DFT results

Formula; Space group; System; Method; Result; expt.
orthorhombic In₄Se₃; Pnnm, #58; -; hybrid DFT (HSE06); least vertical distance from the electrons' band to the next, near its edge, in HSE06, up to 5 eV 0.16 eV; -
GeCl; R-3m; -; hybrid DFT (HSE06); theoretical band gap 1.09 eV; -
orthorhombic O₆Pb₂Pt; Pnnm, #58; -; DFT (r2SCAN); net moment 0.00 μB/atom; -
trigonal O₁₅Sr₅Ta₄; P3̄m1, #164; -; DD-RSH-CAM with spin-orbit coupling; theoretical excess of the least direct gap over the band gap by DD-RSH-CAM 0.03 eV; -
NaBa3Ti5Ta3O21; Cmc21; -; DFT (r2SCAN); "free path beyond which half of the heat is carried at 300 K by the Boltzmann equation in r2SCAN 11.6 nm; share of the heat-carrying phonons' scattering that is by four-phonon collisions at 300 K by the Boltzmann equation in r2SCAN 16.1 %"; -
MnP-type NiSi; Pnma, #62; -; phonons alone in r2SCAN, at 300 K; "mean free path of electrons at 300 K in r2SCAN, with any correction for spin-orbit coupling 14.6 nm; phonon-limited resistivity at 300 K in r2SCAN, with any correction for spin-orbit coupling 9.13 μΩ cm"; -
NiGaW2O8; Pc; -; r2SCAN+U; volume 10.6 Å³/atom; -
tetragonal ordered Cd₀.₂Zn₀.₈Se; I4̄m2, #119; -; hybrid DFT (HSE06); theoretical band gap 2.17 eV; Cd0.2Zn0.8Se (alloy, zincblende, F-43m): band gap = 2.37 eV (film, 300 K, spectroscopic ellipsometry)
monoclinic ordered BeGeAs₁.₅P₀.₅; C2, #5; (001) surface plane; r2SCAN+rVV10; surface energy 1.14 J/m2; -
tetragonal ordered Mg₀.₂₅Hg₀.₂₅Cd₀.₅Te; I4̄2m, #121; -; r2SCAN+rVV10; net moment 0.00 μB/atom; -
monoclinic CdCu₉K₂O₂₆V₆; Pm, #6; -; Boltzmann equation in r2SCAN+U; "share of the lattice thermal conductivity that is tunnelling between modes at 300 K by the Boltzmann equation in r2SCAN+U 63.16 %; mean width of the phonons, as a share of their frequency, in r2SCAN+U at 300 K 7.7 %"; -
rutile O₂Sn; P4₂/mnm, #136; gap: G0W0, wavelength: 589, thickness: 500; DFT (r2SCAN); theoretical Kane energy of the transition across the least direct gap 0.00 eV; -